Crystal, Space group, Case, Method, Remark, Result, experiment
LiMgAs, F-43m, +1.5% uniaxial strain along [001], PBE, -, density 2.927 g/cm³; mean distance to the nearest neighbour 2.695 Å; shortest distance from Li to its first shell of neighbours 2.695 Å; longest distance from Li to its first shell of neighbours 2.695 Å; mean transverse strain -0.292 %, -
VCo2Au, P6_3mc, -, PBE, -, net moment 0.96 μB per atom, -
Ba3La2Bi3, P-4m2, -, PBE, -, computed band gap 0.00 eV, -
niobium diarsenide, Pa-3, -, PET-OMat-S (machine-learned potential), -, energy relative to the C2/m structure 637.5 meV/atom, -
SbScSe2Te, R3m, -, PBE+D3(BJ), -, lowest optical phonon at the zone centre (negative if imaginary) 52.23 cm⁻¹, -
rutile VO2, P42/mnm, -, PBE+U, -, volume 10.2 Å³ per atom, volume 9.77 Å³/atom (diffraction)
Sn2GeSiO8, P2, -, SevenNet-0 (machine-learned potential), without LO-TO splitting, top optical phonon 779 cm⁻¹, -
Ta3As5, P4/mmm, -, PW91, -, density of states within about 0.2 eV of the Fermi level 0.720 states/eV per atom, -
SnSi4Ge5, Cm, -2% uniaxial strain along [001], SevenNet-0 (machine-learned potential), -, volume 22.9 Å³ per atom, -
SbGaSe2Te, Cm, -1% biaxial strain in the (100) plane, PBE+D3(BJ), -, volume 25.3 Å³ per atom, -
Hf3Mo3CN5, P3m1, -, LDA, -, computed band gap 0.00 eV, -
Hg3Sn, C2/m, on the lattice of In3Sn, PBEsol, without LO-TO splitting, top optical phonon 113 cm⁻¹, -
CoNi4Si10, R-3m, -, GFN1-xTB (tight binding), -, volume 14.6 Å³ per atom, -
AlBNP, P-6m2, +0.75% biaxial strain in the (0001) plane, PBE+D3, -, computed smallest direct gap 0.908 eV, -
GaInN2, Cm, -, PBE, -, density 6.380 g/cm³; mean distance to the nearest neighbour 2.024 Å; lattice constant a 12.49 Å; lattice constant b 3.390 Å; lattice constant c 5.911 Å; β of the conventional cell 117.8 °, -
Pb3ZrTi2O9, Cm, -, LDA, -, mean electron mass 0.79 electron masses, -
InAl5, C2/m, -, PBE, -, lattice constant a 5.078 Å; lattice constant b 9.094 Å; lattice constant c 5.000 Å; density 3.766 g/cm³; mean distance to the nearest neighbour 2.887 Å; β of the conventional cell 107.5 °, -
LaScO3, P3m1, at 4 GPa, r²SCAN, doubtful, hole mass (harmonic mean over directions) 2.081 m_e, -
L10 NbIr, -, -, r²SCAN, -, volume 15.9 Å³ per atom, volume 15.65 Å³/atom (diffraction)
HfTi2O6, I4/mmm, -, revPBE, doubtful: it includes the strain energy of another functional's geometry, energy of formation -2.71 eV per atom, -
GaAlSb2, P3m1, -, PET-OMat-S (machine-learned potential), -, volume 30.2 Å³ per atom, -
Y3Sc2InAs6, P3m1, -, r²SCAN, -, bulk modulus 83 GPa, -
Ge8SSe7, Pm, -2.4% biaxial strain in the (001) plane, rev-vdW-DF2, -, volume 22.3 Å³ per atom, -
Sn3Si2GeO12, P1, -, PBE, -, energy of formation -1.85 eV per atom, -
CaAl2HfO6, R32, -, PBE, -, volume 10.1 Å³ per atom, -
SMoO6, P4212, -, CHGNet 0.3.0 (machine-learned potential), without LO-TO splitting, top optical phonon 1157 cm⁻¹, -
gallium monophosphide, R-3m, -, GFN1-xTB (tight binding), -, volume 23.6 Å³ per atom, GaP (F-43m): volume 20.24 Å³/atom (diffraction)
Mn3Co3GaPb, P4mm, -, SevenNet-l3i5 (machine-learned potential), -, energy of formation 0.17 eV per atom, -
indium(II) sulfide, Fm-3m, -, PBE+D3(BJ), doubtful, energy relative to the P63/mmc structure 54.09 meV/atom, -
YGe2InTe5, P3m1, -2% biaxial strain in the (0001) plane, optB88-vdW, -, volume 30.2 Å³ per atom, -
ZnCdGa4O8, F-43m, -, MACE-MPA-0 (machine-learned potential), -, shear modulus (Hill average) 60.18 GPa; Young's modulus (Hill average) 160.2 GPa; elastic constant C11 203.8 GPa; elastic constant C12 135.1 GPa; elastic constant C44 87.60 GPa; Poisson's ratio (Hill average) 0.331, -
Ti2AgAl5, P2, -, PET-OMat-S (machine-learned potential), -, volume 16.6 Å³ per atom, -